formula & space group & system & functional & remark & result & observed \\
\hline
Mo$_{2}$Ta$_{2}$Ge$_{3}$Si$_{5}$ & No. 38 & - & DFT-r2SCAN & - & E$_{f}$ -0.26 eV per atom & - \\
Ni$_{7}$Hf$_{4}$Ge$_{6}$ & No. 229 & - & MACE-MPA-0 (machine-learned potential) & - & longitudinal acoustic velocity (polycrystalline average) 4.999 km s⁻¹; shear sound speed (polycrystalline) 2.762 km s⁻¹; Debye temperature from elastic constants 375.6 K & - \\
TaNbW2C2N2 & Pmm2 & +1.5% biaxial strain in the (001) plane & DFT-r2SCAN & doubtful & elastic strain energy 12.00 meV/atom & - \\
KH$_{2}$PO$_{3}$S & No. 8 & +1% biaxial strain parallel to (010) & PET-MAD-S 1.6 (machine-learned potential) & - & cell volume per atom 14.5 Å^3/atom & unstrained KH2PO3S (Cm): volume 14.40 Å³/atom (293 K, diffraction) \\
AlTiLa$_{2}$Se$_{6}$ & No. 123 & - & MACE-MPA-0 (machine-learned potential) & without LO-TO splitting & top zone-centre optical mode 315 cm⁻¹ & - \\
CdSiS$_{3}$ & - & 2D sheet & DFT-PBE & doubtful: it includes the strain energy of another functional's geometry & E$_{f}$ -0.25 eV per atom & - \\
Ti$_{3}$FeRbO$_{8}$ & No. 8 & - & PBE+U & - & E$_{f}$ -3.00 eV per atom & - \\
Ag$_{2}$NaAsS$_{4}$ & No. 121 & - & SevenNet-l3i5 (machine-learned potential) & - & stiffness matrix element C44 13.46 GPa & - \\
Cu$_{2}$NF & No. 115 & +3% biaxial strain parallel to (001) & DFT-PBE & - & lattice parameter along the a axis 3.029 Å; cell parameter along the c axis 5.488 Å; density 5.281 g/cm3; avg. NN distance r$_{NN}$ 1.974 Å; minimum first-shell coordination distance d$_{min}$ of N 1.898 Å; maximum distance from N to its first-shell neighbors 1.898 Å & - \\
Hf$_{2}$CN & No. 166 & -0.75% [0001] uniaxial strain & revPBE & - & density of electronic states g(E) within roughly 0.2 eV on either side of the Fermi level 0.225 states/eV per atom & - \\
ZrO2 & P21/c & on the lattice of TiO2 & DFT-PBEsol & - & avg. NN distance r$_{NN}$ 1.973 Å; average Zr-site bond length (7 nearest neighbors) 2.060 Å & - \\
CsCNS & No. 62 & shear strain of +1.2% between the [010] and [001] directions & DFT-PBEsol & - & hole effective mass m$_{h}$* harmonically averaged over directions 4.296 m_0; elastic strain energy 0.015 meV/atom; shear stress σ$_{s}$ 0.014 GPa & - \\
ZnHgTe$_{2}$ & No. 166 & - & DFT-r2SCAN & - & density of electronic states g(E) within roughly 0.2 eV on either side of the Fermi level 0.561 states/eV per atom; average band velocity magnitude at E$_{F}$ 5.992 10⁵ m/s & - \\
PaNa$_{3}$F$_{8}$ & No. 139 & +1.2% [001] uniaxial strain & r2SCANh & - & theoretical band gap 6.05 eV & - \\
ε-InSe & - & - & optB86b-vdW & - & energy per atom referenced to the R3m structure 0.34 meV/atom & - \\
Cd$_{4}$BeSe$_{2}$Te$_{3}$ & No. 8 & +1% [001] uniaxial strain & HSE06@PBE & - & theoretical E$_{g}$ (direct) 1.294 eV & - \\
LiCaCrF6 & P-31c & +6.75% shear strain between [1-100] and [0001] & DFT-PBEsol & - & maximum site-projected spin moment 2.346 Bohr magnetons; elastic strain energy 7.897 meV/atom; shear stress σ$_{s}$ 3.063 GPa & - \\
Sn$_{3}$HfSe$_{6}$S$_{2}$ & - & 2D sheet, both in-plane lattice constants changed by -0.75% & DFT-PBEsol & - & VBM depth below vacuum 6.00 eV & - \\
VTaH & No. 8 & +1% biaxial strain parallel to (001) & MACE-MPA-0 (machine-learned potential) & - & elastic strain energy 1.533 meV/atom; mean in-plane stress σ$_{∥}$ (positive = tensile) 2.140 GPa & - \\
AlMn$_{2}$Nb & No. 225 & ferromagnetic configuration & DFT (LDA) & - & density of electronic states g(E) within roughly 0.4 eV on either side of the Fermi level 0.831 states/eV per atom; spin polarization near the Fermi level -66.07 %; maximum site-projected spin moment 1.132 Bohr magnetons & - \\
ScSbSe$_{2}$Te & - & 2D sheet & PET-OMat-S+D3(BJ) (machine-learned potential) & without LO-TO splitting & top zone-centre optical mode 267 cm⁻¹ & - \\
Al$_{2}$GaInO$_{6}$ & No. 146 & P = 4 GPa & DFT-PBE & - & theoretical E$_{g}$ (direct) 3.345 eV & - \\
In2Ga2Al3P7 & I-4m2 & -3% uniaxial strain along [001] & DFT-PBEsol & - & lattice parameter along the a axis 3.982 Å; cell parameter along the c axis 37.87 Å; density 3.688 g/cm3; avg. NN distance r$_{NN}$ 2.387 Å; minimum first-shell coordination distance d$_{min}$ of P 2.363 Å; maximum distance from P to its first-shell neighbors 2.507 Å & - \\
SnGeSi2O8 & P2/m & - & rigid-ion Morse (force field) & - & cell volume per atom 9.5 Å^3/atom & - \\
Si$_{2}$GeSn & No. 8 & -2.4% [100] uniaxial strain & DFT (LDA) & - & lattice parameter along the a axis 20.63 Å; lattice constant b 4.012 Å; cell parameter along the c axis 7.088 Å; density 4.439 g/cm3; avg. NN distance r$_{NN}$ 2.411 Å; minimum first-shell coordination distance d$_{min}$ of Ge 2.414 Å & - \\
MoW$_{2}$NbSi$_{8}$ & No. 10 & +0.75% biaxial strain parallel to (010) & PET-MAD-S 1.6 (machine-learned potential) & - & elastic strain energy 1.846 meV/atom; mean in-plane stress σ$_{∥}$ (positive = tensile) 2.978 GPa & - \\
Ni$_{2}$Mo$_{2}$W & No. 12 & +2% [100] uniaxial strain & DFT-PBE & - & cell volume per atom 14.1 Å^3/atom & - \\
stannite ZnCu$_{2}$GeTe$_{4}$ & - & +0.8% biaxial strain parallel to (001) & optB88-vdW & - & theoretical band gap 0.00 eV & - \\
Zr$_{2}$N$_{2}$O & No. 139 & - & DFT-PBE & doubtful & electron effective mass 0.34 m_0 & - \\
SiGe & No. 156 & +2% biaxial strain parallel to (10$\bar{1}$0) & GW (G₀W₀@LDA) & - & theoretical band gap 0.43 eV & Si0.5Ge0.5 (alloy, amorphous): optical gap 1.43 eV (film, hydrogenated a-Si,Ge:H, about 50 at.% Ge, magnetron sputtered, Tauc plot) \\
Zn$_{3}$MgS$_{2}$Se$_{2}$ & No. 156 & - & SCAN & doubtful: it includes the strain energy of another functional's geometry & E$_{f}$ -1.00 eV per atom & - \\
Ga$_{3}$In$_{2}$YSc$_{3}$P$_{9}$ & No. 157 & - & MACE-MPA-0 (machine-learned potential) & - & G$_{VRH}$ 35.94 GPa; polycrystalline Young's modulus (Hill) 95.13 GPa; stiffness matrix element C11 140.5 GPa; stiffness matrix element C12 61.94 GPa; stiffness matrix element C13 65.17 GPa; stiffness matrix element C33 143.9 GPa & - \\